Simulation summary

| Crystal | Space group | System | Functional | Remark | E_f [eV/atom] | expt. |
|---|---|---|---|---|---|---|
| NaLiTa₂O₆ | Amm2 | - | SevenNet-0 (machine-learned potential) | - | -2.7 | - |
| TaNbMo₄ | F4̄3m | - | DFT-LDA | doubtful: it includes the strain energy of another functional's geometry | 0.1 | - |
| Ta₂S₅ | C2/m | - | LAK | doubtful: it includes the strain energy of another functional's geometry | -0.9 | - |
| TaAlN₂ | P6̄ | - | MACE-MPA-0 (machine-learned potential) | - | -0.7 | - |
| RuIrCo | P3m1 | - | GGA-PBE | doubtful: it includes the strain energy of another functional's geometry | 0.1 | - |
| diopside (CaMgSi₂O₆) | - | - | SevenNet-0 (machine-learned potential) | - | -3.0 | formation enthalpy -3202 kJ/mol (powder, 298.15 K, mean of solution-calorimetry and phase-equilibrium determinations) |
| HfPtSe4 | - | sheet | GGA-PBE | - | -0.8 | - |
| SrPbSn2O6 | I-42m | - | GGA-PBEsol | - | -1.9 | - |
| Mg2AuCd | Fm-3m | - | SevenNet-0 (machine-learned potential) | - | -0.4 | - |
| ScGaN₂ | P4/mmm | - | TPSS | doubtful: it includes the strain energy of another functional's geometry | -1.0 | - |
| Ba₂FeVO₆ | Pmm2 | - | GGA-PBEsol | - | -2.4 | - |
| LiAg₅Pb₂ | Pm | - | PET-MAD-S 1.6 (machine-learned potential) | - | 0.0 | - |